Simulation summary

r2SCAN gives Y2MgPt4Si3 [P-4m2, tetragonal] a width of hyperbolic range of 0.00 eV and a mean interband ε2 from 800 to 2500 nm of 31.
r²SCAN + spin-orbit coupling gives Mn2NiPtSb2 [R3m, rhombohedral] a magnetic anisotropy constant of 0.95 MJ/m³, a magnetic anisotropy energy of 0.33 meV per magnetic atom, a magnetic anisotropy field of 2.8 T, a magnetic hardness parameter of 1.27, a bound on the energy product of 147 kJ/m³ and a spin magnetisation of 0.86 T.
r2SCAN gives BiHfSbO6 [P-31c, trigonal] a distance to the next valence band of 1.07 eV.
r2SCAN gives Ca2ZrIr3 [P63/mmc, hexagonal] an elastic constant (C11) of 220 GPa, an elastic constant (C12) of 90.3 GPa, an elastic constant (C13) of 96.5 GPa, an elastic constant (C33) of 229 GPa and an elastic constant (C44) of 26.0 GPa.
r²SCAN+rVV10 gives Cu2Ge3Te4 [C2/m, monoclinic] a calculated band gap of 0.25 eV.
r²SCAN+rVV10 predicts that Ba2InSe4 [P-1] has a nearest neighbours (Se–Se) of 2.39 Å, a nearest neighbours (In–Se) of 2.52 Å and a nearest neighbours (Ba–Se) of 3.23 Å.
r2SCAN gives CoRhS4 [P21/c, monoclinic] a magnetic moment of 0.33 μB/atom.
r2SCAN predicts that Sr2PtAg [P4/mmm, tetragonal] has a states at the Fermi level per eV per atom of its element (Sr 4d) of 0.64, a states at the Fermi level per eV per atom of its element (Pt 5d) of 0.10 and a states at the Fermi level per eV per atom of its element (Ag 4d) of 0.020.
r2SCAN gives Pt14AgSb [Cmmm, orthorhombic] a formation energy of -0.03 eV/atom.
r2SCAN gives palladium disulfide [Pnnm, orthorhombic] a permittivity at 633 nm (ε1) of 0.47 and a permittivity at 633 nm (ε2) of 5.3.
r²SCAN+rVV10 predicts that Y4Bi2SbAs [P2/m, monoclinic] has a quadrupole coupling size (As) of 6.27 MHz and a highest NQR line (As) of 3.52 MHz.
r2SCAN gives CaTi2O5 [Pmmn, orthorhombic] a shear modulus of 47.3 GPa, a Young's modulus of 117 GPa, a Poisson ratio of 0.23, a density of 3.49 g/cm³, a hydrostatic bulk modulus of 58.6 GPa and a universal anisotropy index of 1.9.
r2SCAN predicts that Zr2TiPtN [P4/mmm, tetragonal] has a formation energy of -1.27 eV/atom.
r²SCAN shifted to the HSE06 gap predicts that pyrochlore gadolinium zirconate has an onset of direct absorption at 10 per μm of 5.93 eV, a direct absorption at 589 nm of 0.00 per μm and an efficiency of an ideal solar cell 0.5 μm thick by direct absorption of 0.0 %.
r²SCAN shifted to the HSE06 gap gives LiPdRhF6 [P-31c] a refractive index at 589 nm (across c) of 1.92 and a refractive index at 589 nm (along c) of 1.95.
r²SCAN+rVV10 predicts that Sr2Pt3AgBi4 [P-4m2, tetragonal] has a colour CIELAB (L*) of 70, a colour CIELAB (a*) of 6, a colour CIELAB (b*) of -2 and a colour CIELAB (C*) of 7.
r2SCAN gives W2B [I4/mcm] a field gradient Vzz (W) of -14.2 ×10²¹ V/m², a field gradient's asymmetry (W) of 0.91, a field gradient Vzz (B) of 1.15 ×10²¹ V/m², a field gradient's asymmetry (B) of 0.00, a quadrupole coupling size (B) of 1.12 MHz and a highest NQR line (B) of 0.562 MHz.
r²SCAN+U predicts that HgNp(PO4)2 [C2/m, monoclinic] has a field gradient Vzz (P) of 0.66 ×10²¹ V/m² and a field gradient's asymmetry (P) of 0.02.
r2SCAN gives RaLuSi4N7 [P63mc] an electron effective mass of 0.46 m_e.
r²SCAN+U gives MnCmO3 [Pnma] an effective density of valence states at 300 K of 1.3e+20 per cm³, a distance to the next valence band of its spin of 0.49 eV and a distance to the valence top of the other spin of 0.75 eV.
r2SCAN predicts that La4Pb3 [I-43d, cubic] has a formation energy of -0.85 eV/atom. Experiment gives it a formation enthalpy of -489.1 kJ/mol (300 K, direct isoperibol calorimetry).
HSE06 gives RbPuSbO6 [Imma, orthorhombic] a calculated least direct gap of 2.48 eV.
r²SCAN+rVV10 predicts that CuScSnTe3 [Cmcm, orthorhombic] has an electron density of states mass of 1.2 m_e, an effective density of conduction states at 300 K of 3.1e+19 per cm³, a distance to the next conduction band of 0.32 eV, a hole mass of 0.40 m_e, a hole density of states mass of 0.51 m_e and an effective density of valence states at 300 K of 9.2e+18 per cm³.
r²SCAN shifted to the HSE06 gap gives Ba3Rh(BO3)3 [R-3, rhombohedral] a refractive index at 589 nm (across c) of 1.88 and a refractive index at 589 nm (along c) of 1.97.